DFT results

According to r²SCAN, from the optical spectrum, HfReSi in P-62m has a plasma frequency ωp of the free electrons of 2.35 eV.

At the r²SCAN, from the optical spectrum level, CaBiI in P21/m (wavelength: 633, thickness: 10) shows a plasma frequency ωp of the free electrons of 1.75 eV.

At the PBEsol, from the optical spectrum level, ScAuGe in P6_3mc, #186 (wavelength: 633, thickness: 10) shows a plasma frequency ωp of the free electrons of 1.58 eV.

At the r²SCAN, from the optical spectrum level, BaPd2Sn2 in P4/nmm, #129 shows a plasma frequency ωp of the free electrons of 4.39 eV.

At the r²SCAN, from the optical spectrum level, CaTaN2 in Fd-3m shows a plasma frequency ωp of the free electrons of 4.27 eV.

According to r²SCAN, from the optical spectrum, Hf2TiSb in I-4, #82 (wavelength: 633, thickness: 10) has a plasma frequency ωp of the free electrons of 1.32 eV.

At the r²SCAN, from the optical spectrum level, gamma-Cu3Sn in Fm-3m shows a plasma frequency ωp of the free electrons of 7.85 eV.

According to r²SCAN, from the optical spectrum, Sr2Sn3Bi3 in R-3m, #166 has a plasma frequency ωp of the free electrons of 5.51 eV.

At the r²SCAN, from the optical spectrum level, Pt3Sb2 in Ibam, #72 shows a plasma frequency ωp of the free electrons of 3.97 eV.

According to r²SCAN, from the optical spectrum, La2CdH2 in I4/mmm, #139 (wavelength: 633, thickness: 10) has a plasma frequency ωp of the free electrons of 3.53 eV.

At the r²SCAN, from the optical spectrum level, Mg2Zr2S5 in P-3m1, #164 shows a plasma frequency ωp of the free electrons of 2.90 eV.

At the r²SCAN, from the optical spectrum level, Y4Pt3 in P4/mmm, #123 shows a plasma frequency ωp of the free electrons of 4.25 eV.

At the PBE, from the optical spectrum level, Li3Sr2Al in P63/mmc (wavelength: 300, thickness: 10) shows a plasma frequency ωp of the free electrons of 2.79 eV.

According to r²SCAN, from the optical spectrum, SrCuGa in P63/mmc has a plasma frequency ωp of the free electrons of 5.62 eV.

According to r²SCAN, from the optical spectrum, α-ThC2 has a plasma frequency ωp of the free electrons of 5.89 eV.

At the r²SCAN, from the optical spectrum level, TaC in P6_3/mmc, #194 shows a plasma frequency ωp of the free electrons of 3.96 eV. Measurements on TaC (Fm-3m) find a plasma energy of 7.9 eV (fit to optical phase data).